Computed values

C2HfTi(11-20) (R-3m, rhombohedral) (8.0 Å film) was studied in PBE, where its work function Φ equals 3.84 eV.

NbO4V(100) (P-421m, tetragonal) (7.0 Å film) was studied in PBEsol, where its work function Φ equals 5.22 eV.

Within PBEsol, Ag2Li3(110) (P4/mmm, tetragonal) (6.7 Å film) is found to have a work function Φ of 3.55 eV.

CsCl-type CdSr(110) (16.9 Å film) was studied in r2SCAN+D3(BJ), where its work function Φ equals 2.88 eV.

TaW2(001) (Fmmm, orthorhombic) (20.2 Å film) was studied in r²SCAN, where its work function Φ equals 4.93 eV.

The Sb_S defect in a sheet of HfS2 (hafnium disulfide) (12.5% Sb) was studied in LAK (remark: doubtful), where its work function Φ equals 5.60 eV.

Within PBE, a (100) slab of As2OSr4 (about 7 Å thick (on the ordered crystal's own axes), with Ba for the outermost Sr) is found to have a work function Φ of 2.60 eV.

P2Pd2Sr(100) (I4/mmm, tetragonal) (6.3 Å film) was studied in r²SCAN, where its work function Φ equals 3.71 eV.

The (110) surface of L10 NiPt (P4/mmm) (5.7 Å film) was studied in PBEsol, where its work function Φ equals 5.41 eV.

Within PBE, a two-dimensional crystal of MoSe4Ta is found to have a work function Φ of 5.40 eV.

AgF6Li2(100) (P42/mnm, tetragonal) (7.1 Å film) was studied in PBEsol, where its work function Φ equals 8.81 eV.

A (100) slab of Ag2Y3 (about 8 Å thick) was studied in LDA, where its work function Φ equals 3.61 eV.

N5Nb4Ta(001) (I4/m, tetragonal) (8.7 Å film) was studied in PBEsol, where its work function Φ equals 3.10 eV.

Experiment gives VO2 (P21/c) a work function of 4.81 eV. rutile vanadium dioxide(001) (4.2 Å film) was studied in PBE, where its work function Φ equals 4.87 eV.

Co3Mn(110) (Pmmm, orthorhombic) (8.1 Å film) was studied in vdW-DF, where its work function Φ equals 4.47 eV.

Within PBEsol, a (100) slab of GePt2Si (about 7 Å thick (on the ordered crystal's own axes), with Ta for the outermost Ge) is found to have a work function Φ of 4.46 eV.

The (010) surface of AgInSn (Cm) (10.6 Å film) was studied in PBEsol, where its work function Φ equals 3.95 eV.

Within PBE, InN2Sc(110) (P4/mmm, tetragonal) (6.9 Å film) is found to have a work function Φ of 3.85 eV.

Al4Ti(100) (C2/m, monoclinic) (3.6 Å film) was studied in r2SCAN+rVV10, where its work function Φ equals 4.54 eV.

Within LDA, Ge2NiTi(100) (Pmn21, orthorhombic) (7.7 Å film) is found to have a work function Φ of 4.56 eV.

Mo2NbW(010) (Cmm2, orthorhombic) (9.1 Å film) was studied in r2SCAN+rVV10, where its work function Φ equals 4.71 eV.

In the lab, NiSi (Pnma) shows a work function of 4.82 eV. Within vdW-DF2, B31 nickel monosilicide(110) (5.6 Å film) is found to have a work function Φ of 4.72 eV.

The (10-10) surface of MoP (P63/mmc) (14.0 Å film) was studied in r²SCAN, where its work function Φ equals 4.85 eV.

Al3CuPt(11-20) (P3m1, trigonal) (6.3 Å film) was studied in PBE, where its work function Φ equals 4.58 eV.

Within LDA, a (010) slab of CoFe3 (about 8 Å thick ({110} on the underlying cubic axes)) is found to have a work function Φ of 4.83 eV.

When PdSe2 (puckered pentagonal layered, Pbca) is measured, the work function is 4.88 eV (film, 20 layers, Kelvin probe force microscopy). The (001) surface of PdSe2 (Pa-3) (6.3 Å film) was studied in PBE, where its work function Φ equals 5.11 eV.

Ge2LaMn2(101) (I4/mmm, tetragonal) (3.8 Å film) was studied in PBEsol, where its work function Φ equals 4.59 eV.

Within PBE, Ge2NiPd(100) (Pmn21, orthorhombic) (7.0 Å film) is found to have a work function Φ of 4.45 eV.

Ag2AsPbSr2(11-20) (P-6m2, hexagonal) (9.4 Å film) was studied in revPBE+D3(BJ), where its work function Φ equals 3.55 eV.

A two-dimensional crystal of CoI2 (cobalt(II) iodide) (P-3m1, trigonal) (2 layers) was studied in rev-vdW-DF2, where its work function Φ equals 4.79 eV.

Within PBEsol, CCrHf2N2(11-20) (P3m1, trigonal) (9.5 Å film) is found to have a work function Φ of 3.54 eV.

Within PBEsol, GeMoSi(110) (I4mm, tetragonal) (9.2 Å film) is found to have a work function Φ of 4.32 eV.